Crystal, Symmetry, System, Functional, Remark, Result, experiment
Hg2MgS4Zn, Pmm2, -, DFT-PBE, doubtful: it includes the strain energy of another functional's geometry, formation enthalpy -0.63 eV per atom, -
ilmenite (FeO3Ti), -, -, PW91, doubtful: it includes the strain energy of another functional's geometry, E − E(Cmcm) -139.6 meV atom⁻¹, -
Mo3NbS8, Pmm2, -, PBE+D3(BJ), -, V/N 17.5 Å³ per atom, -
AsLiMn, P4/nmm, (001) plane strained biaxially by +0.5%, DFT-PBE, -, net magnetic moment μ 0.00 μB/atom, -
FeMnNi6, P4/mmm, -, DFT-PBEsol, -, electronic density of states near the Fermi level (within about 0.2 eV) 0.763 states/eV per atom; spin polarization ratio near the Fermi energy -32.88 %; highest spin magnetic moment among all atomic sites 3.206 Bohr magnetons, -
Al2B3N5, Cm, (001) plane strained biaxially by -3%, LAK, -, computed electronic band gap 3.23 eV, -
Cl12Cs4HfTi, R-3m, -, DFT-PBE, doubtful, effective mass of electrons 6.41 m₀, -
Ce2ZrO6, P-3m1, +1.6% biaxial strain in the (0001) plane, CHGNet 0.3.0+D3(BJ) (machine-learned potential), -, V/N 12.8 Å³ per atom, -
Co6NbW, P4/mmm, (001) plane strained biaxially by +3.6%, DFT-r2SCAN, -, lattice constant a 3.710 Å; c-axis lattice parameter 6.921 Å; mass density 10.99 g/cc; average distance from each atom to its closest neighbor 2.522 Å; minimum first-shell distance around Co 2.506 Å; maximum first-shell Co–neighbour separation r_max 2.623 Å, -
AlInMgO4, Imma, -, DFT-PBE, -, harmonic mean of the directional hole effective masses 1.466 m₀, -
Si5Sn, P3m1, under 3 GPa pressure, DFT-HSE06, -, computed smallest direct gap 1.091 eV, -
Cu3LiO2, R-3m, -, SevenNet-l3i5 (machine-learned potential), without LO-TO splitting, highest-frequency Γ mode without LO–TO splitting 639 cm^-1, -
Al3Cd2InO8, Cm, "+4.5% biaxial strain in (001), no Poisson relaxation", DFT-PBEsol, -, "total energy per atom referenced to zero strain 48.84 meV atom⁻¹; average in-plane normal stress (+ tensile, − compressive) 14.03 GPa", -
NbRu2IrO8, Cmm2, -, DFT (LDA), -, V/N 10.6 Å³ per atom, -
InSc3N4, Pmm2, +1% biaxial strain in the (001) plane, DFT-PBE, -, "total energy per atom referenced to zero strain 1.709 meV atom⁻¹; average in-plane normal stress (+ tensile, − compressive) 1.929 GPa", -
beta-BiI, -, uniaxially strained by +1.5% along [100], HSE06@PBE, -, computed electronic band gap 1.25 eV, "BiI (C2/m): band gap 0.12 eV (at 316 K, by angle-resolved photoemission, on a single crystal)"
WMoS3Se, P3m1, -1.5% biaxial strain in the (0001) plane, PBE+D3(BJ), -, V/N 17.4 Å³ per atom, -
cubic H2Lu, -, (001) plane strained biaxially by -2%, rSCAN, -, electronic density of states near the Fermi level (within about 0.2 eV) 0.180 states/eV per atom; average electron speed at the Fermi level 7.714 10⁵ m/s, -
L10 FePt, P4/mmm, (001) plane strained biaxially by +1.5%, DFT-PBEsol, -, V/N 13.6 Å³ per atom, unstrained FePt (P4/mmm): volume 13.80 Å³/atom (diffraction)
zinc-blende BiGa, F-43m, "-3% biaxial strain in (110), no Poisson relaxation", RPBE, -, "electronic density of states near the Fermi level (within about 0.2 eV) 0.095 states/eV per atom; total energy per atom referenced to zero strain 15.53 meV atom⁻¹; average in-plane normal stress (+ tensile, − compressive) -2.656 GPa", -
B2NP, P-6m2, -, GFN1-xTB (tight binding), doubtful: it relaxed to a cell whose proportions differ from the given one's by over 8%, Voigt–Reuss–Hill shear modulus 18.16 GPa; polycrystalline Young's modulus (Hill) 51.59 GPa; stiffness matrix element C11 402.7 GPa; stiffness matrix element C12 392.1 GPa; stiffness matrix element C13 12.02 GPa; stiffness matrix element C33 30.93 GPa, -
PdAgSn8, C222, -, DFT-PBE, -, electronic density of states near the Fermi level (within about 0.2 eV) 0.391 states/eV per atom, -
CdHfNSb, P3m1, -, PET-OMat-S (machine-learned potential), -, V/N 25.1 Å³ per atom, -
TaTiC2, R-3m, -, DFT-PBE, -, electronic density of states near the Fermi level (within about 0.2 eV) 0.302 states/eV per atom; average electron speed at the Fermi level 6.634 10⁵ m/s, -
hcp Ru, P63/mmc, -, DFT-PBEsol, -, stiffness matrix element C13 191.9 GPa; stiffness matrix element C33 721.0 GPa; stiffness matrix element C44 209.6 GPa; direction-averaged ωp 8.913 eV; basal-plane Drude plasma energy ħω_p 8.525 eV; c-axis Drude plasma frequency 9.643 eV, "C13 168 GPa (hexagonal, single crystal, 298 K), C33 624.2 GPa (hcp, single crystal, 298 K), C44 189.2 GPa (hexagonal, single crystal, 293 K, ultrasonic)"
B4N3P, R-3m, +3% shear deformation between [1-100] and [11-20], DFT (LDA), -, effective mass of electrons 0.67 m₀, -
Al3PAs2, P3m1, +0.5% biaxial strain in the (0001) plane, DFT-r2SCAN, -, V/N 22.3 Å³ per atom, -
YScGaN3, P3m1, -3% biaxial strain in the (0001) plane, DFT-PBE, -, static εr 47.8, -
Sb2Se2Te, R-3m, (0001) plane strained biaxially by -1%, PBE+D3(BJ), -, lattice constant a 4.068 Å; c-axis lattice parameter 28.90 Å; mass density 6.365 g/cc; average distance from each atom to its closest neighbor 2.871 Å; minimum first-shell distance around Te 3.124 Å; maximum first-shell Te–neighbour separation r_max 3.124 Å, "unstrained Sb2Se2Te (tetradymite type, R-3m): a = 4.105 Å"
ILi3S, R3, -, DFT-PBE, -, V/N 21.2 Å³ per atom, -
CuGaAsBr, I212121, -1.5% uniaxial strain along [100], PET-OMAD-S+D3(BJ) (machine-learned potential), -, V/N 22.1 Å³ per atom, -
fcc W, -, -, PET-OMat-S (machine-learned potential), -, V/N 16.5 Å³ per atom, W (Im-3m): volume 15.85 Å³/atom (diffraction)